Formula	Space group	System	Functional	Remark	Result	lab value
ThOsH6	R-3m	-	PBEsol0	-	calculated smallest direct gap 4.398 eV; shear modulus (Hill average) 70.60 GPa; Young's modulus (Hill average) 176.3 GPa; elastic constant C11 250.5 GPa; elastic constant C12 69.15 GPa; elastic constant C13 65.73 GPa	-
CaIn2Zn2	Fmmm	-	r2SCAN	-	density of states within about 0.4 eV of the Fermi level 0.361 states/eV per atom; highest zone-centre vibration of the computed cell 235.6 cm⁻¹	-
Cs2KInCl6	Fm-3m	-	MACE-MPA-0 (machine-learned potential)	-	volume 34.5 Å³/atom	-
RbLiMg3O4	Cm	-	SevenNet-l3i5+D3(BJ) (machine-learned potential)	-	lowest optical phonon at the zone centre (negative if imaginary) 97.60 cm⁻¹	-
Ba5AsP7	Cm	in the Ca5AsP7 lattice	r2SCAN	without LO-TO splitting	highest zone-center phonon 556 cm-1	-
Y3TiRu4	P4/mmm	-	TM	-	calculated band gap 0.00 eV	-
KTl2AlF6	Fm-3m	-	SevenNet-l3i5 (machine-learned potential)	without LO-TO splitting	highest zone-center phonon 545 cm-1	-
Ga2STe2	Cc	-	r2SCAN+SOC	doubtful: it includes the strain energy of another functional's geometry	formation energy -0.52 eV/atom	-
NiPdCu8In2	Immm	-	HSE06	-	calculated band gap 0.00 eV	-
AgAlTe2	I-42d	-	r2SCAN	-	mean electronic relative permittivity 7.582; long-wavelength refractive index (mean over directions) 2.753	-
Ta3C2	R-3c	-	PBEsol	-	volume 12.6 Å³/atom	-
HfFe5	F-43m	+1.2% [110] uniaxial strain	r2SCAN	-	density of states within about 0.2 eV of the Fermi level 0.366 states/eV per atom; spin polarisation near the Fermi level -25.45 %; largest spin moment on one atom 3.050 μB; energy relative to the unstrained cell 1.443 meV/atom; uniaxial stress, positive in tension 2.833 GPa	-
Sr2Cu2CdO2Se2	I4/mmm	-	HSE06	-	elastic constant C13 37.39 GPa; elastic constant C33 86.21 GPa; elastic constant C44 25.17 GPa; Poisson's ratio (Hill average) 0.296; longitudinal speed of sound in a polycrystal 4.368 km/s; transverse speed of sound in a polycrystal 2.350 km/s	-
Ba2AgO2I	R-3m	-	PBEsol	-	bulk modulus 44 GPa	-
In2GaAlSb2As2	P1	-	PET-OMat-S+D3(BJ) (machine-learned potential)	-	longitudinal speed of sound in a polycrystal 4.129 km/s; transverse speed of sound in a polycrystal 2.277 km/s; elastic Debye temperature 247.3 K	-
Ag2GeTe3	Cmc2_1	-	HSE06	-	volume 31.6 Å³/atom	-
Ba2Rh2Si3Ge3	C2	-	PBEsol	-	density of states within about 0.2 eV of the Fermi level 0.404 states/eV per atom	-
chalcopyrite CuInS2	I-42d	+3% biaxial strain in the (001) plane	PET-MAD-S 1.6 (machine-learned potential)	without LO-TO splitting	highest zone-center phonon 304 cm-1	unstrained CuInS2 (I-42d): highest zone-centre phonon = 328 cm⁻¹ (infrared spectroscopy)
ZrAgAl	P-6m2	-	SOGGA	-	volume 18.1 Å³/atom	-
AuTi2As3	P-4m2	-	OFR2	-	formation energy -0.56 eV/atom	-
KAu2P2	I4/mmm	in the KRh2P2 lattice	r2SCAN+SOC	-	density of states within about 0.2 eV of the Fermi level 0.555 states/eV per atom	-
K2AgNbO4	I-4	-	LDA	-	calculated band gap 2.16 eV	-
GeSi2	P3m1	+1.2% [0001] uniaxial strain	HSEsol	-	calculated band gap 1.00 eV	-
VRu2	Immm	+1.6% biaxial strain in the (100) plane, other dimensions held	PBEsol	-	density of states within about 0.2 eV of the Fermi level 1.421 states/eV per atom; mean Fermi velocity 3.185 10⁵ m/s; energy relative to the unstrained cell 13.60 meV/atom; mean in-plane stress, positive in tension 9.891 GPa	-